Calculated properties

| compound | space group | case | functional | remark | result | measured |
|---|---|---|---|---|---|---|
| HfZrMoZn | #216 | - | DFT (PBEsol) | - | bulk elastic modulus 146 GPa | - |
| Ga2Te5 | I4/m | - | DFT (r2SCAN) | - | lattice parameter along the a axis 8.146 Å; lattice parameter c 6.915 Å | a = 7.913, c = 6.848 Å (X-ray diffraction) |
| HfSn3S7Te | #156 | In substitutional on Hf (In_Hf), on 1 of 4 sublattice sites | HISS | - | average DOS within approximately ±0.4 eV of the Fermi level 0.147 states/eV per atom | - |
| cubic Laves phase NbCo2 | - | Ti substitutional on Co (Ti_Co), on 1 of 16 sublattice sites | BEEF-vdW | doubtful: the average over energy may be far from the value at the Fermi level itself, and can even change the other way | average DOS within approximately ±0.4 eV of the Fermi level 1.541 states/eV per atom | - |
| Mg2PtPd | #65 | Ni substitutional on Pt (Ni_Pt), on 1 of 8 sublattice sites | DFT (r2SCAN) | - | substitutional energy 1.7 eV | - |
| Zr2Nb2Ta4Si3Ge | #107 | - | GAM | - | average DOS within approximately ±0.4 eV of the Fermi level 0.466 states/eV per atom; ΔE_mix vs. P4mm ZrNbTa2Ge2 and P4mm ZrNbTa2Si2 0.918 meV per atom | - |
| La2CoPtO6 | #14 | In substitutional on Co (In_Co), on 1 of 4 sublattice sites | HISS | - | net spin magnetic moment per cell 8 μ_B; largest single-site spin moment (m_max) 2.697 μ_B | - |
| ordered BaSe1.5S0.5 | #1 | - | DFT (r2SCAN) | - | lattice parameter along the a axis 4.928 Å; b lattice parameter 5.387 Å; lattice parameter c 8.578 Å | - |
| K2CdGeO4 | I-4 | (100) surface, 5.9 Å film | DFT (r2SCAN) | - | valence band maximum below the vacuum level 4.5 eV | - |
| stannite Cu2HgSiTe4 | #121 | (100) face, film 9.1 angstroms in thickness | DFT (r2SCAN) | doubtful: it includes the strain energy of another functional's geometry | surface energy γ 0.5 J/m2 | - |
| Ti3MoC4 | R-3m | (11-20) surface, 6.1 Å film | DFT (r2SCAN) | - | mean nearest-neighbour distance 2.023 Å; distance between the top and bottom atomic planes of the slab 4.608 Å; minimum distance between any two atoms 1.978 Å | - |
| CsLiZrF6 | #149 | - | DFT (PBEsol) | - | static dielectric constant ε0 6 | - |
| BaCuZn2 | #166 | - | DFT (r2SCAN) | - | mean atomic volume 23 Å3/atom | - |
| La3Au8Al3 | #2 | neutral Au vacancy (V_Au) (site 4 of 4), supercell of 28 atoms | r²SCAN+SOC | - | average DOS within approximately ±0.4 eV of the Fermi level 0.501 states/eV per atom | - |
| Cr2C (dichromium carbide) | #166 | - | HSE03 | - | average DOS within approximately ±0.2 eV of the Fermi level 0.609 states/eV per atom; Fermi-surface average of vF 3.880 10⁵ m/s | - |
| PdAu2Sn2 | #15 | - | HISS | doubtful | average DOS within approximately ±0.2 eV of the Fermi level 0.289 states/eV per atom | - |
| Sc3TiN4 | Cmmm | neutral N vacancy (next to 4 Sc and 2 Ti), 32-atom cell | r²SCAN+D3(BJ)-ATM | - | average DOS within approximately ±0.4 eV of the Fermi level 0.223 states/eV per atom | - |
| Ta2AlC MAX phase | P63/mmc | Sb substituting for Ta, 1 in 16 | r²SCAN+SOC | - | substitutional energy 5.3 eV | - |
| Nb2BAs | #194 | - | DFT (PBEsol) | - | average DOS within approximately ±0.4 eV of the Fermi level 0.300 states/eV per atom | - |
| Ge7SiC4 | P3m1 | neutral Si-on-Ge antisite (site 3 of 7), 36-atom cell | GFN1-xTB (tight binding) | - | average DOS within approximately ±0.4 eV of the Fermi level 0.170 states/eV per atom | - |
| BaPd2GeAs | #139 | - | PET-OMAD-S (machine-learned potential) | - | lowest Γ-point phonon frequency excluding acoustic modes (imaginary reported as negative) 64.06 cm^-1 | - |
| Ca5Ag2Al | Fmmm | neutral Al vacancy, 32-atom cell | DFT (r2SCAN) | - | average DOS within approximately ±0.4 eV of the Fermi level 0.670 states/eV per atom | - |
| Ag4Cu | #15 | (001) face, film 6.9 angstroms in thickness | DFT (LDA) | doubtful: it includes the strain energy of another functional's geometry | surface energy γ 1.4 J/m2 | - |
| Ni2AuZn | - | (100) slab, roughly 8 angstroms thick, using the ordered phase's crystallographic axes | DFT (PBEsol) | - | workfunction 5.1 eV | - |